With r²SCAN, we obtain for Pd₆AlBBi (space group P-6, No. 174) an a-axis length of 7.065 angstrom, a c-axis lattice parameter of 3.130 angstrom, a density of 10.86 g cm⁻³ and an average nearest-neighbor distance of 2.416 angstrom.
With LDA, we obtain for Ag (space group Fm-3m) a c44 of 64.58 GPa, a ν_VRH of 0.370, a polycrystalline longitudinal sound velocity of 4.108 km/s, an isotropic aggregate VS of 1.865 km/s and an elastic Debye temperature θD of 247.7 K. Experiment gives it a C44 of 45.4 GPa (fcc, single crystal, 298 K, adiabatic), a Poisson's ratio of 0.38 (298 K), a longitudinal speed of sound of 3.6 km/s (isotropic), a transverse speed of sound of 1.61 km/s (isotropic) and a Debye temperature of 210 K (calorimetric, specific heat).
Calculations on Cu₄AuY (space group F-43m, No. 216) with SevenNet-l3i5 (machine-learned potential) yield an average volume per atom of 15.1 Å³ per atom.
With r²SCAN, we obtain for ZnPb₂O₃ (space group C2/m, No. 12) (at the lattice parameters of Sn₂ZnO₃) a CBM effective mass of 0.35 m₀.
With PBEsol, we obtain for PdCo₆ (space group P-3m1, No. 164) (-1.5% (0001) biaxial strain) an a-axis length of 2.481 angstrom, a c-axis lattice parameter of 28.46 angstrom, a density of 10.07 g cm⁻³, an average nearest-neighbor distance of 2.425 angstrom, a shortest Pd–neighbor distance in the first coordination shell of 2.481 angstrom and a longest Pd–neighbour distance in the first coordination sphere of 2.645 angstrom.
Calculations on TaSbO5 (space group Amm2) with PBE yield an average volume per atom of 14.5 Å³ per atom.
Calculations on ordered Sn₀.₅Si₀.₅O₂ (space group Cc, No. 9) (ε = -1.5% along [100], all other strain components zero) with PBE+D3(BJ) yield a calculated minimum direct energy gap of 2.929 eV.
Calculations on Ti₃WSi₄ (space group Pmm2, No. 25) (+1% (001) biaxial strain) with PBE yield a DOS near EF (about ±0.2 eV) of 0.495 states/eV per atom, a strain energy of 2.418 meV atom⁻¹ and a mean biaxial stress (tension positive) of 2.952 GPa.
Calculations on WSe3 (space group P6/mmm) with WC yield an average volume per atom of 32.1 Å³ per atom.
With PBEsol, we obtain for Ba2H3NO6 (space group P-62m) a calculated Eg of 2.56 eV.
Calculations on TiTaRu2 (space group Fm-3m) with PBE yield an avg. Fermi velocity vF of 3.420 10⁵ m/s.
With PBE0, we obtain for Sn₃TiS₂Se₆ (space group P3m1, No. 156) (at a pressure of 1.5 GPa) (remark: doubtful: the step to a band edge, which was taken from another method's bands, may not hold here) a calculated Eg of 1.32 eV.
Calculations on TaNb2CN2 (space group Immm) with PBE yield a DOS near EF (about ±0.2 eV) of 0.427 states/eV per atom.
Calculations on paraelectric lithium metatantalate (ε_[1-100] = -1.5%, uniaxial) with SevenNet-l3i5 (machine-learned potential) yield a lowest optical phonon frequency at Γ (imaginary shown as negative) of -156.0 cm^-1.
Calculations on ZrTiCN (space group P4/mmm, No. 123) (ε_[100] = +1.5%, uniaxial) with PBEsol (remark: without LO-TO splitting) yield a highest optical phonon frequency at Γ of 606 cm^-1.
With PBE, we obtain for GaYO₃ (space group P3m1, No. 156) a ΔEf of -2.54 eV per atom.
Calculations on In2GaAs3 (space group P3m1) (P3m1 order with 17% unlike pairs) with PBE yield a ΔEf of -0.24 eV per atom.
Calculations on ZrGeO₄ (zirconium orthogermanate) (space group Cmmm, No. 65) with PBE yield a directionally averaged hole effective mass (harmonic mean) of 1.788 m₀.
Calculations on Ga₂InScO₆ (space group P-3m1, No. 164) with MACE-MPA-0 (machine-learned potential) yield a bulk modulus of 166 GPa.
Calculations on wurtzite cadmium monoxide with PBEsol yield an average volume per atom of 16.3 Å³ per atom. Experimentally, CdO (Fm-3m) has a volume of 12.95 Å³/atom (diffraction).
With PBE+rVV10L, we obtain for VNbO4 (space group Cmmm) (+1% biaxial strain in the (010) plane) a calculated Eg of 0.00 eV.
With PBEsol, we obtain for ordered Mg₀.₂₅Zn₀.₇₅O (space group Cc, No. 9) (-3% (001) biaxial strain) a CBM effective mass of 0.21 m₀.
Calculations on ZnCdS2O8 (space group Amm2) with PBEsol yield a ΔEf of -1.44 eV per atom.
Calculations on Zn2GeHfO6 (space group R3) (+0.8% biaxial strain in the (0001) plane) with PBEsol yield a strain energy of 1.395 meV atom⁻¹ and a mean biaxial stress (tension positive) of 2.960 GPa.